Calculated properties

Q: What does hybrid DFT (HSE06) give for GeK2Se4Zn (P4/nbm) (using the Rb2ZnGeSe4 cell parameters)?
A: The calculated band gap is 2.43 eV.

Task: estimate the hybrid DFT (HSE06) result for BiHf2SbTi2 (I4mm).
Answer: calculated band gap 0.00 eV

Task: estimate the vdW-DF2 result for In6Al2O (Fm-3m).
Answer: calculated band gap 0.00 eV

Task: estimate the DFT (PBEsol) result for strontium zincate (SrZnO2) (R-3m) ((10-10) biaxial strain, ε = +1%).
Answer: calculated band gap 2.27 eV
In the lab, SrZnO2 (Pnma) shows a band gap of 3.95 eV (nanostructure, optical absorption edge).

Q: What does WC give for NiCu7 (I4/mmm)?
A: The calculated band gap is 0.00 eV.

Task: estimate the DFT (PBEsol) result for AgAu2CuIn4Te8 (Amm2).
Answer: calculated band gap 0.00 eV

Task: estimate the DFT (LDA) result for NbO4Pb2 (I4/mmm).
Answer: calculated band gap 0.00 eV

Task: estimate the r2SCAN+D3(BJ)-ATM result for AlCu2GaO4 (R-3m).
Answer: calculated band gap 1.73 eV
In experiments on CuAl0.5Ga0.5O2 (alloy, R-3m), the band gap is 2.84 eV (optical absorption).

Task: estimate the SG4 result for C2H6Cl5SeTa (Cmc21) ((001) biaxial strain, ε∥ = +2%, ε⊥ = 0).
Answer: calculated band gap 2.31 eV

Q: What does TM give for Al3Ru7 (C2/m) (under 8 GPa)?
A: The calculated band gap is 0.00 eV.

Task: estimate the vdW-DF2 result for AsO6PY2 (R3m) (using the Sc2AsPO6 cell parameters).
Answer: calculated band gap 3.74 eV

Task: estimate the r2SCAN+rVV10 result for Mo2S3Se3Ta (Cm).
Answer: calculated band gap 0.00 eV

Task: estimate the DFT (PBEsol) result for N4NbRuTi2 (R3m).
Answer: calculated band gap 0.00 eV

Q: What does M06-SX give for tin(II) sulfide (SnS) (P21/m)?
A: The calculated band gap is 1.14 eV.
In the lab, SnS (orthorhombic, Pnma) shows a band gap of 1.07 eV (ceramic).

Q: What does LAK give for Ga4Ru2TaTi (P4mm) (using the TiTaRu2Al4 cell parameters)?
A: The calculated band gap is 0.00 eV.

Q: What does HSE06@PBE give for ClISn (Pnma) (+1% axial strain along [010] at fixed cross-section)?
A: The calculated band gap is 3.09 eV.

Q: What does rev-vdW-DF2 give for Cl6Cu2Mo (R3)?
A: The calculated band gap is 0.00 eV.

Q: What does DFT (LDA) give for GeNiRhSi3 (Cm)?
A: The calculated band gap is 0.00 eV.

Task: estimate the HSE06+D3 result for Hf2Se7TeZr2 (Pm) (uniaxially strained by -0.75% along [100]).
Answer: calculated band gap 0.40 eV

Q: What does DFT (r2SCAN) give for zinc(II) selenide (ZnSe) (I-43m)?
A: The calculated band gap is 2.16 eV.
Experiment gives ZnSe (phase not stated) a band gap of 2.7 eV (300 K, direct; zincblende and wurtzite not distinguished).

Task: estimate the HSE12 result for BrPdS (C2/m) ((001) biaxial strain, ε∥ = +3%, ε⊥ = 0).
Answer: calculated band gap 1.66 eV

Task: estimate the hybrid DFT (HSE06) result for HfMoSe6Sn (P3m1).
Answer: calculated band gap 0.00 eV

Task: estimate the DFT (LDA) result for KBaSb (P-62m).
Answer: calculated band gap 0.53 eV

Task: estimate the HISS result for C10H10Br2N2 (P-1).
Answer: calculated band gap 2.53 eV

Q: What does SCAN give for Co3GaAl2 (I4/mmm) (I4/mmm order with 67% unlike pairs)?
A: The calculated band gap is 0.00 eV.

Task: estimate the DFT (PBEsol) result for As4SSc6Te (C2/m) (uniaxially strained by +1% along [001]).
Answer: calculated band gap 0.00 eV

Task: estimate the DFT (r2SCAN) result for As2Bi2Hf3Sc (P3m1).
Answer: calculated band gap 0.00 eV

Task: estimate the PBEsol+D3(BJ) result for Br4CuIn (C2/m).
Answer: calculated band gap 0.40 eV

Q: What does hybrid DFT (HSE06) give for BiO3Sc (Cc)?
A: The calculated band gap is 3.80 eV.

Q: What does hybrid DFT (HSE06) give for As2Mg2PPb2Sb (P1)?
A: The calculated band gap is 0.34 eV.

Q: What does WC give for LaO7Si2Y (C2/m) (C2 ordered phase, 67% dissimilar pairs)?
A: The calculated band gap is 4.63 eV.

Task: estimate the DFT (r2SCAN) result for B6VW4 (Cmmm).
Answer: calculated band gap 0.00 eV